DFT results

crystal	symmetry	functional	atomic volume [Å³ per atom]	measured
3C-silicon carbide	F-43m, no. 216	PBE+D3	10.5	volume = 10.35 Å³/atom (diffraction)